Simulation summary

Q: What does our DFT code (PBEsol) give for Ru: the Ru(0001) surface with 1 O and 2 H added, structure d65539?
A: The energy from the start is -0.27 eV.

Task: estimate the r²SCAN, of the electrons alone, at long wavelengths result for orthorhombic K7LiSc8Cl16F16 in Fmm2, orthorhombic.
Answer: refractive index 1.587 and birefringence 0.131

Q: What does r²SCAN+rVV10 give for orthorhombic ThClF3 in Pnma, orthorhombic?
A: The formation energy is -4.02 eV/atom.

Q: What does r²SCAN+D4 give for the monoclinic CdI (111) surface in C2/m, monoclinic?
A: The surface energy is 0.15 J/m2.

Task: estimate the r²SCAN+rVV10 result for the tetragonal Ba4ZnN3F (110) surface in I4mm, tetragonal.
Answer: semilocal ionisation energy 2.36 eV and semilocal electron affinity 2.02 eV

Task: estimate the DFT-r2SCAN result for monoclinic BiZrF7 in P2_1, monoclinic.
Answer: volume 16.4 Å³/atom

Task: estimate the DFT-r2SCAN result for monoclinic Tb2RuGe2 in C2/m, monoclinic.
Answer: volume 20.7 Å³/atom
In experiments on it, the volume is 20.61 Å³/atom (diffraction).

Q: What does DFT-PBE give for orthorhombic LaNi in Cmcm, orthorhombic?
A: The magnetic moment is 0.00 μB/atom.

Task: estimate the DFT-r2SCAN result for CuGa2 in Fm-3m.
Answer: calculated band gap 0.00 eV

Q: What does DFT-r2SCAN give for orthorhombic Ba2PdAu in Pmmn, orthorhombic?
A: The density is 7.44 g/cm³, the energy above competing phases is -5 meV/atom, the cohesive energy is 3.59 eV/atom and the states at Fermi level is 0.58 per eV per atom.

Q: What does DFT-PBE give for the oxygen-bridged silicon dimer terminated by NC– (left) and –Cl (right) at a strain of +2%?
A: The strain and crowding energy is 0.42 eV per dimer and the ionisation energy is 7.11 eV.

Q: What does r²SCAN+rVV10 give for AgRe3Se5 in P-1?
A: The density is 8.70 g/cm³ and the cohesive energy is 4.86 eV/atom.

Q: What does DFT-r2SCAN give for KSr5TaO8 in I4mm?
A: The density is 5.28 g/cm³, the energy above competing phases is 54 meV/atom and the cohesive energy is 5.63 eV/atom.

Task: estimate the DFT-r2SCAN result for cubic Sr4Ti3GeO12 in Im-3m, cubic.
Answer: static permittivity that screens a point charge 146.4

Task: estimate the RPBE result for Pd3Cu/Ir(111) under +2% strain.
Answer: d-band centre -2.08 eV, lowest exchange energy with the second layer 0.92 eV and height of OH above the scaling line -0.12 eV

Task: estimate the DFT-PBEsol result for tetragonal BaHfN2 in P4/nmm, tetragonal.
Answer: calculated least direct gap 1.14 eV
Measurements on it find a smallest direct gap of 2.18 eV (298 K, diffuse reflectance).

Q: What does DFT-r2SCAN give for the (112) surface of NaSr2Pd2 in Immm?
A: The surface energy is 0.55 J/m2.

Task: estimate the a learned potential, on slabs that it relaxed and DFT didn't result for trigonal Ba2ErCu3 in P3m1, trigonal (face: (0 0 1)).
Answer: mean surface energy of the equilibrium shape, from slabs that a learned potential relaxed and DFT didn't 0.52 J/m², share of the equilibrium shape on its main form of face, from slabs that a learned potential relaxed and DFT didn't 48 %, flatness of the equilibrium shape, from slabs that a learned potential relaxed and DFT didn't 2.18, elongation of the equilibrium shape, from slabs that a learned potential relaxed and DFT didn't 1, sphericity of the equilibrium shape, from slabs that a learned potential relaxed and DFT didn't 0.84 and share of the equilibrium shape on {001}, from slabs that a learned potential relaxed and DFT didn't 48 %

Q: What does DFT-r2SCAN give for tetragonal RbBi2F7 in P-42_1m, tetragonal (nonmagnetic calculation)?
A: The calculated band gap is 4.24 eV.

Q: What does vdW-DF3-opt2 give for rhombohedral TlBiCl6 in R-3, rhombohedral?
A: The volume is 27.3 Å³/atom.

Task: estimate the r²SCAN+rVV10 result for monoclinic Y2CuO2Br3 in Pm, monoclinic.
Answer: volume 21.1 Å³/atom

Q: What does DFT-r2SCAN give for scheelite-type BaWO4 in I4_1/a, tetragonal?
A: The magnetic moment is 0.00 μB/atom.

Task: estimate the DFT-r2SCAN result for Cs2Zn(CO3)2 in I-42d.
Answer: calculated least direct gap 4.30 eV

Task: estimate the r²SCAN+rVV10 result for the tetragonal CsThNi4Ge4 (001) surface in P4/mmm, tetragonal (a different cut).
Answer: surface energy 0.64 J/m2

Task: estimate the DFT-r2SCAN result for triclinic Hf8Ge13Te3 in P-1, triclinic.
Answer: volume 19.2 Å³/atom

Q: What does r²SCAN+rVV10 give for trigonal Ba5Pt3Sb in P3m1, trigonal?
A: The density is 7.20 g/cm³, the energy above competing phases is 130 meV/atom, the cohesive energy is 4.41 eV/atom and the states at Fermi level is 0.69 per eV per atom.

Task: estimate the the Bethe-Salpeter equation (on r²SCAN's bands) result for orthorhombic CsSnBr2Cl in Pnma, orthorhombic (gap: HSE06).
Answer: binding energy of the lowest singlet exciton by the Bethe-Salpeter equation 0.618 eV, height of the first bright exciton above the lowest singlet 102 meV, total oscillator strength of the first bright exciton 0.42 per nm³, best-polarised oscillator strength of the first bright exciton 1.3 per nm³ and height of the lowest singlet exciton above the lowest triplet 567.7 meV

Q: What does r²SCAN+rVV10 give for cubic CsCuTeS3 in P2_13, cubic?
A: The formation energy is -0.56 eV/atom.

Task: estimate the r²SCAN+rVV10 result for the hexagonal CuMo2N3 (10-10) surface in P-6m2, hexagonal.
Answer: surface energy 2.61 J/m2

Task: estimate the VASP (PBEsol with hybrid band edges) result for arsenic-doped ZnTe with a dopant concentration of 10^19.3 cm⁻³, grown at 1000 °C with anion share 0.2 and a hydrogen partial pressure of 10^0 bar.
Answer: log10 of the holes per cm³ 19.27, acceptor level 0.0495 eV, log10 of the solubility per cm³ 19.59 and supersaturation -0.144 eV

Task: estimate the DFT-HSE06 result for hexagonal MgHgO2 in P6_3/mmc, hexagonal.
Answer: calculated band gap 3.14 eV

Task: estimate the DFT-PBE result for the hexagonal ThAg2 (10-11) surface in P6/mmm, hexagonal.
Answer: surface energy 1.04 J/m2